First-principles data

Q: What does PBEsol give for Lu-123 (LuBa₂Cu₃O₇)?
A: The atomic volume is 12.8 Å^3/atom.

Q: What does LDA give for cubic TiWMoAl (F4̄3m)?
A: The heat of formation is -0.14 eV/atom.

Task: estimate the PBE result for rhombohedral Ti₂PbSnO₆ (R3̄).
Answer: min. optical phonon freq. at Γ (imag. as negative) 24.73 1/cm, average ε∞ 6.185, orientationally averaged refractive index in the long-wavelength limit 2.487 and Δn (ne − no) -0.273

Q: What does PET-MAD-S 1.6 (machine-learned potential) give for tetragonal LiZnPTe₄ (I4̄)?
A: The min. optical phonon freq. at Γ (imag. as negative) is 36.00 1/cm.

Task: estimate the PBE+D3(BJ) result for rhombohedral Sb.
Answer: min. optical phonon freq. at Γ (imag. as negative) 96.15 1/cm

Task: estimate the PBEsol result for PbGe9 (R3m).
Answer: mass density 5.826 g cm⁻³, mean nearest-neighbour (NN) spacing 2.484 Å, cell length a 4.091 Å, cell length c 50.78 Å and avg. NN distance at the Pb site (4 neighbors) 2.667 Å

Task: estimate the LDA result for zinc-blende SiGe (F4̄3m).
Answer: polycrystalline P-wave velocity 6.453 km s⁻¹, vt (polycrystal) 3.922 km s⁻¹ and Debye temperature from elastic wave velocities 470.7 K

Task: estimate the PBEsol result for monoclinic HfTiO₄ (C2/m) (uniaxial strain ε = +1.5% along [010]).
Answer: atomic volume 12.6 Å^3/atom

Q: What does rev-vdW-DF2 give for monoclinic CuSe₂O₅ (C2/c) ((010) biaxial strain, ε = +0.75%) (remark: not the ground state)?
A: The magnetic moment per atom is 0.12 μB/atom.

Task: estimate the PBE result for tetragonal ZnFeO₂ (P4/mmm).
Answer: magnetic moment per atom 1.01 μB/atom

Task: estimate the PBE result for tetragonal WGe₂ (I4/mmm).
Answer: atomic volume 15.5 Å^3/atom

Task: estimate the MACE-MPA-0 (machine-learned potential) result for tetragonal Ca₂PbSnO₆ (P4/mmm).
Answer: elastic stiffness constant C44 49.05 GPa

Q: What does LDA give for orthorhombic AlTaO₄ (Cmc2₁) (uniaxial strain ε = +3% along [001])?
A: The calculated band gap Eg is 3.50 eV.

Q: What does r²SCAN give for ZrHf4N5 (I4/m)?
A: The atomic volume is 11.6 Å^3/atom.

Task: estimate the PBE+D3 result for Te-I (remark: without LO-TO splitting).
Answer: highest optical phonon frequency at Γ 126 1/cm
When Te (P3121) is measured, the highest zone-centre phonon is 140 cm⁻¹ (trigonal, 300 K, Raman scattering).

Q: What does PBE give for rhombohedral Hf₂Zr₃C₅ (R3̄m) ((101̄0) biaxial strain, ε = -0.5%)?
A: The cell length a is 3.315 Å, the cell length c is 40.37 Å, the mass density is 8.988 g cm⁻³, the mean nearest-neighbour (NN) spacing is 2.331 Å, the d_min(Hf–first shell) is 2.321 Å and the distance from Hf to its farthest first-shell neighbor is 2.333 Å.

Q: What does r²SCAN give for trigonal SnGe₃ (P3m1) ((0001) biaxial strain, ε = -0.8%)?
A: The calculated band gap Eg is 0.00 eV.

Q: What does revPBE give for NaCl-type CsI?
A: The calculated band gap Eg is 4.14 eV.
Experimentally, CsI (B2 (CsCl-type), Pm-3m) has a band gap of 6.3 eV.

Q: What does r2SCAN+D3(BJ) give for monoclinic Mo₃ReS₄Te₄ (Pm) (1 GPa)?
A: The electronic DOS in a window of about ±0.4 eV centered on the Fermi energy is 0.308 states/eV per atom.

Q: What does GW (G0W0 from PBEsol) give for trigonal LaScO₃ (P3m1)?
A: The calculated Eg (direct) is 5.674 eV.
Measurements on LaScO3 (Pnma) find a band gap of 6.0 eV (onset of optical conductivity).

Q: What does LDA give for tetragonal NbTaSi₂ (P4/mmm) (remark: doubtful: it includes the strain energy of another functional's geometry)?
A: The heat of formation is -0.15 eV/atom.

Task: estimate the MS2 result for anatase HfO₂.
Answer: calculated Eg (direct) 4.896 eV
Experiment gives HfO2 (monoclinic, P21/c) a smallest direct gap of 5.61 eV (powder, 300 K, diffuse reflectance).

Q: What does PBEsol give for cubic AgAu₂In (F4̄3m) (with the lattice vectors of AgCu₂In)?
A: The calculated band gap Eg is 0.00 eV.

Task: estimate the rVV10 result for WMo3O12 (Pm) (-0.75% uniaxial strain along [100]).
Answer: distance from Mo to its farthest first-shell neighbor 2.135 Å and average transverse strain 0.242 %